We ran r²SCAN on the (1 0 1) surface plane of triclinic Ta3IrIn3Bi8AsO28 (space group P1) (remark: may be polar) and found that its surface energy is 0.86 J/m2.

When monoclinic V2Ac2LaN6 (space group C2/m) is calculated with r²SCAN, the volume is 14.7 Å³/atom.

We ran r²SCAN on the (0 8 1) surface plane of orthorhombic Ta5B6 (space group Cmmm) and found that its surface energy is 3.20 J/m2.

We ran r2SCAN+rVV10 on orthorhombic NbAlI8 (space group Cmcm) and found that its volume is 40.1 Å³/atom.

We ran r2SCAN+rVV10 on orthorhombic CdLi4Te3 (space group C2221) and found that its volume is 25.9 Å³/atom.

We ran r²SCAN on trigonal Nb2C (space group P-3m1) and found that its shear modulus is 96 GPa and its Young's modulus is 252 GPa.

We ran r2SCAN+U on La3Fe5O12 (space group Ia-3d) and found that its largest atomic moment is 3.99 μB, its magnetisation is 0.22 T and its lead of parallel spins over the best other order is -195 meV per magnetic atom.

We ran r²SCAN on Lu6Nb2C7 (space group Fm-3m) and found that its energy of formation is -0.54 eV/atom.

When CsCl-type IrLu is calculated with r²SCAN, the energy of formation is -1.01 eV/atom. In experiments on it, the formation enthalpy is -171 kJ/mol (298 K, high temperature calorimetry).

When the (0001) surface plane of hexagonal Ir3Fe (space group P63/mmc) (slab: large) is calculated with BEEF-vdW, on RPBE's structures, the adsorption energy of O by BEEF-vdW is 0.30 eV.

When rhombohedral Ir2Si3Te3 (space group R-3) is calculated with r2SCAN+rVV10, the bulk modulus is 119 GPa.

When tetragonal MgCu2SiTe4 (space group I-42m) is calculated with r²SCAN, the energy of formation is -0.34 eV/atom.

We ran r²SCAN on AcPbGe (space group Cmcm) and found that its net moment is 0.00 μB/atom.

When trigonal In2Ca3S4 (space group P-3m1) is calculated with r2SCAN+rVV10, the energy of formation is -1.76 eV/atom.

When Al4Ge3O12 (space group P21212) is calculated with r²SCAN, the holes' distance to the next band at their edge is 0.00 eV, the holes' least distance to the next band, among the states near their edge is 0.00 eV and the distance from the holes' edge to the other spin's is 0.00 eV.

When rhombohedral IrSc6O12 (space group R-3) is calculated with r²SCAN, the net moment is 0.00 μB/atom.

We ran r²SCAN on rhombohedral Ga3In5Zn4S16 (space group R-3m) and found that its shear modulus is 34 GPa and its Young's modulus is 90 GPa.

When monoclinic Pd3NaP6 (space group C2/c) is calculated with PBEsol, with faces that a learned potential relaxed and DFT didn't, the formation energy of a 5 nm particle, from slabs that a learned potential relaxed and DFT didn't is -0.324 eV per atom.

We ran HSE06 on tetragonal ZrBaN2 (space group P4/nmm) and found that its calculated least direct gap is 2.07 eV and its calculated band gap with spin-orbit coupling is 2.01 eV. Experiment gives it a smallest direct gap of 1.99 eV (298 K, diffuse reflectance) and a band gap of 1.97 eV (polycrystal, optical absorption edge).

When the (2 2 1) surface plane of tetragonal AlCuNi2 (space group P4/mmm) (slab: large) is calculated with RPBE, the adsorption energy of C by RPBE is 1.99 eV, the adsorption energy of O by RPBE is -0.17 eV and the adsorption energy of C less that of O by RPBE is 2.17 eV.

When monoclinic WCo3Ac4O12 (space group P21/c) is calculated with r2SCAN+U, the volume is 13.4 Å³/atom.

We ran r²SCAN on the (1 1 0) surface plane of tetragonal Al10Ga4Ca2Sr10O32Te (space group I-4) (remark: may be polar) and found that its surface energy is 1.14 J/m2.

We ran LAK on trigonal AlCa27Sr13NaP28 (space group P3) (NSP calculation) and found that its density is 2.60 g/cm³.

When tetragonal WTaNiO6 (space group P42nm) is calculated with r²SCAN, the largest atomic moment is 1.55 μB, the magnetisation is 0.00 T and the lead of parallel spins over the best other order is -1 meV per magnetic atom.